Calculated properties

- Mg2SiO4 (space group I-42d), at 1.5 GPa: r2SCAN+D3(BJ)-ATM (remark: without LO-TO splitting) highest optical phonon frequency at Γ 968 cm⁻¹; vs expt.: Mg2SiO4 (spinel, Fd-3m) at ambient pressure: highest zone-centre phonon = 837 cm⁻¹ (powder, micro-Raman)
- MgCd3Te4 (space group P3m1): HSE06 calculated minimum direct energy gap 1.829 eV
- zincblende InN: SevenNet-0 (machine-learned potential) average volume per atom 16 Å3/atom; vs expt.: InN (P63mc): volume = 15.39 Å³/atom (diffraction)
- tetragonal Ti<sub>3</sub>VIn<sub>2</sub> intermetallic (space group P4/mmm, #123), at 10 GPa: LDA average volume per atom 16 Å3/atom
- rhombohedral Ca<sub>2</sub>NBr (space group R-3m, #166): PBEsol bulk modulus B<sub>0</sub> 61 GPa
- monoclinic Ba<sub>2</sub>Ag<sub>2</sub>S<sub>2</sub>Se (space group C2/m, #12), +3% biaxial strain in the (001) plane: LDA calculated bandgap energy 0.9 eV
- orthorhombic ScAl<sub>4</sub>P<sub>3</sub>Se<sub>3</sub> (space group Pmm2, #25): evGW0@r2SCAN calculated bandgap energy 1.9 eV
- orthorhombic InGa<sub>4</sub>As<sub>2</sub>Sb<sub>3</sub> (space group Imm2, #44), +1% biaxial strain in the (001) plane: MACE-MPA-0+D3(BJ) (machine-learned potential) average volume per atom 28 Å3/atom